Calculated properties

When CaMgHf2O6 (R-3) is calculated with DFT-HSE06, the computed smallest valence-to-conduction band separation at the same k-point is 6.79 eV.

We ran r2SCAN+U+rVV10 on LiCuO2 (P-4m2) and found that its computed smallest valence-to-conduction band separation at the same k-point is 1.10 eV.

When PbHfO₃ (R3c) is calculated with DFT-HSE06, the computed smallest valence-to-conduction band separation at the same k-point is 4.06 eV and the computed band gap including spin-orbit coupling is 3.75 eV. As measured, PbHfO3 (perovskite, Pbam) has a band gap of 3.4 eV (optical measurement).

We ran DFT-r2SCAN on BiScO₃ (Pnma) and found that its computed smallest valence-to-conduction band separation at the same k-point is 3.38 eV.

We ran r2SCAN+U on CdMn3Si2O8 (Pmn21) and found that its computed smallest valence-to-conduction band separation at the same k-point is 2.36 eV.

We ran DFT-HSE06 on Rb2LaTi2O6F (I4/mmm) and found that its computed smallest valence-to-conduction band separation at the same k-point is 4.43 eV, its computed band gap including spin-orbit coupling is 4.00 eV, its theoretical density is 5.02 g/cm^3 and its decomposition energy ΔEd (compound minus competing phases) is 27 meV per atom.

When 4H-InN is calculated with DFT-HSE06, the computed smallest valence-to-conduction band separation at the same k-point is 0.60 eV and the computed band gap including spin-orbit coupling is 0.59 eV. Measurements on InN (phase not stated) find a band gap of 0.7 eV (298 K, low doping, approximate). Measurements on InN (wurtzite, P63mc) find a band gap of 0.69 eV (298 K).

When AlHf₂TaO₈ (P2) is calculated with DFT-HSE06, the computed smallest valence-to-conduction band separation at the same k-point is 5.42 eV and the computed band gap including spin-orbit coupling is 5.13 eV.

When SbO(AsO₄) (P2₁2₁2₁) is calculated with DFT-HSE06, the computed smallest valence-to-conduction band separation at the same k-point is 3.99 eV.

When Ca₂As₂O₅ (Pnma) is calculated with DFT-HSE06, the computed smallest valence-to-conduction band separation at the same k-point is 3.93 eV and the computed band gap including spin-orbit coupling is 3.91 eV.

We ran DFT-HSE06 on RbSr3Cu11FeO16 (Cm) and found that its computed smallest valence-to-conduction band separation at the same k-point is 2.62 eV, its theoretical density is 4.97 g/cm^3 and its decomposition energy ΔEd (compound minus competing phases) is 40 meV per atom.

We ran DFT-HSE06 on Na₃TlCl₄ (Pm-3m) and found that its computed smallest valence-to-conduction band separation at the same k-point is 2.97 eV and its computed band gap including spin-orbit coupling is 2.20 eV.

When half-Heusler NbFeSb is calculated with DFT-HSE06, the computed smallest valence-to-conduction band separation at the same k-point is 2.12 eV and the computed band gap including spin-orbit coupling is 1.25 eV. In experiments on NbFeSb (F-43m), the band gap is 0.41 eV (room-temperature FTIR reflectance).

We ran DFT-HSE06 on Y2RhIrW2O12 (Pc) and found that its computed smallest valence-to-conduction band separation at the same k-point is 2.18 eV.

We ran DFT-r2SCAN on LiAsTeO₆ (P4₂nm) and found that its computed smallest valence-to-conduction band separation at the same k-point is 1.51 eV.

We ran DFT-HSE06 on LiCaAs (Pnma) and found that its computed smallest valence-to-conduction band separation at the same k-point is 1.80 eV and its computed band gap including spin-orbit coupling is 1.73 eV.

We ran DFT-HSE06 on CaP2O6N2H6 (P-3) and found that its computed smallest valence-to-conduction band separation at the same k-point is 7.41 eV.

When PbBi6O8(SO4)3 (P-1) is calculated with DFT-HSE06, the computed smallest valence-to-conduction band separation at the same k-point is 2.11 eV.

We ran DFT-HSE06 on NaSr₂CoN₃ (P2₁/m) and found that its computed smallest valence-to-conduction band separation at the same k-point is 1.18 eV.

When ZnGaAlGeN₄ (I-4) is calculated with DFT-HSE06, the computed smallest valence-to-conduction band separation at the same k-point is 3.69 eV, the computed band gap including spin-orbit coupling is 3.69 eV, the theoretical density is 5.44 g/cm^3 and the decomposition energy ΔEd (compound minus competing phases) is 11 meV per atom.

When HgMnTe₂ (P-4m2) is calculated with DFT-HSE06, the computed smallest valence-to-conduction band separation at the same k-point is 1.53 eV and the computed band gap including spin-orbit coupling is 1.36 eV.

When GdSBr (Pmmn) is calculated with DFT-HSE06, the computed smallest valence-to-conduction band separation at the same k-point is 3.79 eV.

When ZnInGaP₄H₄ (I-4) is calculated with DFT-HSE06, the computed smallest valence-to-conduction band separation at the same k-point is 2.80 eV, the theoretical density is 3.21 g/cm^3 and the decomposition energy ΔEd (compound minus competing phases) is 30 meV per atom.

We ran HSE06+D3 on BiCu₄AsI₄ (R3m) and found that its computed smallest valence-to-conduction band separation at the same k-point is 0.88 eV, its computed band gap including spin-orbit coupling is 0.61 eV, its theoretical density is 6.72 g/cm^3 and its decomposition energy ΔEd (compound minus competing phases) is 85 meV per atom.

We ran DFT-HSE06 on LiCuSc₂Se₄ (Pm) and found that its computed smallest valence-to-conduction band separation at the same k-point is 2.05 eV and its computed band gap including spin-orbit coupling is 1.67 eV.

We ran DFT-HSE06 on MnGaO₃ (Ibca) and found that its computed smallest valence-to-conduction band separation at the same k-point is 3.34 eV, its theoretical density is 5.64 g/cm^3 and its decomposition energy ΔEd (compound minus competing phases) is 9 meV per atom.

We ran DFT-HSE06 on SrAs₂O₆ (P6₃/mcm) and found that its computed smallest valence-to-conduction band separation at the same k-point is 5.97 eV, its theoretical density is 4.97 g/cm^3 and its decomposition energy ΔEd (compound minus competing phases) is -81 meV per atom.

We ran DFT-HSE06 on K₂Ba₂O₃ (R-3m) and found that its computed smallest valence-to-conduction band separation at the same k-point is 4.02 eV.

When Cr₂GeO₅ (C2/c) is calculated with DFT-HSE06, the computed smallest valence-to-conduction band separation at the same k-point is 4.32 eV and the computed band gap including spin-orbit coupling is 4.29 eV.

When alpha-Si₃N₄ (P31c) is calculated with DFT-HSE06, the computed smallest valence-to-conduction band separation at the same k-point is 6.21 eV, the theoretical density is 3.19 g/cm^3 and the decomposition energy ΔEd (compound minus competing phases) is -509 meV per atom. As measured, it has an optical gap of 5.6 eV (powder, diffuse reflectance edge) and a density of 3.18 g/cm³ (α, x-ray diffraction).

When Li₁₅Mg₃N₇ (P3m1) is calculated with DFT-HSE06, the computed smallest valence-to-conduction band separation at the same k-point is 3.40 eV.

We ran DFT-HSE06 on InGa₄Sb₅ (Imm2) and found that its computed smallest valence-to-conduction band separation at the same k-point is 0.53 eV, its computed band gap including spin-orbit coupling is 0.31 eV, its theoretical density is 5.53 g/cm^3 and its decomposition energy ΔEd (compound minus competing phases) is 8 meV per atom.